Simulation summary

r2SCAN meta-GGA gives NiSn2 (Fm-3m, cubic) a net magnetization of 0.00 Bohr magnetons per atom.
r2SCAN meta-GGA predicts that Na2Co2PtTe6 (P-31m) has a high-frequency dielectric constant ε∞ (r2SCAN) of 15.87.
r²SCAN+rVV10 gives CaAgBiTe3 (R3m) a mass density of 6.34 g/cc, a formation energy with respect to competing phases of 44 meV per atom and a cohesive energy per atom of 3.30 eV per atom.
DFT-LDA gives GaV4N3 (P-6m2, hexagonal) a computed Eg of 0.00 eV.
r2SCAN meta-GGA predicts that NiP (Fm-3m) has a mass density of 4.68 g/cc, a formation energy with respect to competing phases of 287 meV per atom, a cohesive energy per atom of 4.22 eV per atom and a density of states at the Fermi energy of 0.41 per eV per atom.
r²SCAN+U gives V2W2O11 (P-1, triclinic) a shear modulus G of 55 GPa and a Young's modulus of elasticity of 136 GPa.
r2SCAN meta-GGA gives TiNiB (Cmcm) a bulk modulus B0 of 220 GPa.
r²SCAN+U predicts that CuSiO3 (Pmma, orthorhombic) has a volume of 11.6 Å^3/atom. In the lab, CuSiO3 (R-3) shows a volume of 15.50 Å³/atom (diffraction).
Meep, on r²SCAN gives Ba2SrOs3Ir3B6 (Cmme) an ER of the wire-grid polarizer (WGP) at 248 nm of 42.6 dB and a wire-grid transmission for the passed polarisation at 248 nm of 43 %.
r2SCAN meta-GGA predicts that B9C2N9 (R3m, rhombohedral) has a mass density of 3.50 g/cc, a formation energy with respect to competing phases of 109 meV per atom and a cohesive energy per atom of 6.83 eV per atom.
r²SCAN+rVV10 gives Y3Se4 (C2/m) a current spin polarization (I_maj − I_min)/(I_maj + I_min) of 0.00 %, a r.m.s. velocity on the Fermi surface of 6.24 10⁵ m/s, an ωp,min over all directions of 2.79 eV, a resistivity–MFP product of 30.4 10⁻¹⁶ Ω m², a product of bulk resistivity and mean free path along the most favourable axis of 22.3 10⁻¹⁶ Ω m² and a resistivity–mean free path product along the least favorable axis of 39.1 10⁻¹⁶ Ω m².
r²SCAN+rVV10 gives Cs8HgTl4In6 (R3c) a net magnetization of 0.00 Bohr magnetons per atom.
r2SCAN meta-GGA gives GdCo3Ni2 (P6/mmm, hexagonal) a net magnetization of 0.24 Bohr magnetons per atom.
r2SCAN meta-GGA gives Li2SiS3 (Cmc21) a volume of 19.6 Å^3/atom.
r2SCAN meta-GGA gives LiAlSi7As2 (P-3m1, trigonal) a mass density of 2.76 g/cc, a formation energy with respect to competing phases of 60 meV per atom, a cohesive energy per atom of 4.14 eV per atom and a density of states at the Fermi energy of 0.14 per eV per atom.
r2SCAN meta-GGA gives Tm3O4F (C2/c, monoclinic) a formation energy from the elements of -4.08 eV per atom.
r2SCAN meta-GGA gives the (001) surface of AgScS2 (I41/amd) a surface energy of 0.45 J/m2.
r2SCAN meta-GGA predicts that TaW2B (Cmcm) has a formation energy from the elements of -0.44 eV per atom.
HSEsol predicts that Nd2Zr3O9 (P-1, triclinic) has a formation energy from the elements of -3.65 eV per atom.
r2SCAN meta-GGA predicts that SrCdOS (P63mc, hexagonal) has a bulk modulus B0 of 64 GPa.
HSE06 hybrid DFT predicts that Cd2Au2O7 (Fd-3m) has a formation energy from the elements of -0.18 eV per atom.
r2SCAN meta-GGA predicts that CoRuPS (Pmn21, orthorhombic) has a net magnetization of 0.00 Bohr magnetons per atom.
r2SCAN meta-GGA gives CaNb2O4 (Pbcm, orthorhombic) a shear modulus G of 88 GPa and a Young's modulus of elasticity of 224 GPa.
Boltzmann equation in PET-MAD, on a structure that the potential relaxed and DFT didn't gives Sr2ZnAs2 (Pnma) (temperature: 300) a Tr(κL)/3 at 300 K (BTE, ML interatomic potential) of 1.57 W m⁻¹ K⁻¹, a lattice thermal conductivity (LTC) along the highest-LTC direction, MLFF-based BTE, 300 K of 1.70 W m⁻¹ K⁻¹, a LTC in the most thermally resistive direction at 300 K from the phonon Boltzmann equation with MLIP force constants of 1.49 W m⁻¹ K⁻¹, a lattice thermal conductivity anisotropy ratio κ_max/κ_min at 300 K (BTE, machine-learned potential) of 1.14, a direction-averaged LTC in the isotopically pure limit at 300 K (MLP-based phonon BTE) of 1.58 W m⁻¹ K⁻¹ and a MLIP-BTE average phonon linewidth normalized by frequency at 300 K of 1.80 %.